Crystal	Space group	System	Method	Remark	Result	measured
wurtzite cadmium(II) telluride	-	-1.5% uniaxial strain along [0001]	PBEsol	-	computed smallest valence-to-conduction band gap at the same k-point 0.752 eV	CdTe (P63mc): band gap 1.47 eV (film, UV-Vis absorption)
elemental antimony	R3̄m, rhombohedral	started as P21/m	PBE+D3(BJ)	-	density 7.050 g cm⁻³; average distance from each atom to its closest neighbor 3.061 Å; length of lattice vector a 4.321 Å; lattice constant c 5.320 Å; shortest Sb–X distance (X any atom) 3.061 Å	Sb (metallic, hexagonal, R-3m): density 6.684 g/cm³
Nd3NiGaSe7	P63	-	PBE	-	length of lattice vector a 10.25 Å; lattice constant c 6.583 Å	a = 10.212, c = 6.407 Å (powder XRD)
AgInAsCl	P3m1	-2% biaxial strain in the (0001) plane	LDA	without LO-TO splitting	highest-frequency Γ mode without LO–TO splitting 248 cm-1	-
Eu3MnFeC6	P63/m	-	PBE+U	-	total magnetic moment per atom 1.64 μB/atom	-
Cd₅Zn₃SSe₇	R3m, rhombohedral	-	PBEsol	-	ΔHf -0.59 eV atom⁻¹	-
CaCuHfO₄	I4mm, tetragonal	-	PBE	doubtful	average DOS within approximately ±0.2 eV of the Fermi level 0.095 states/eV per atom	-
diantimony triselenide	-	nanosheet	PBE	-	IP 5.48 eV	-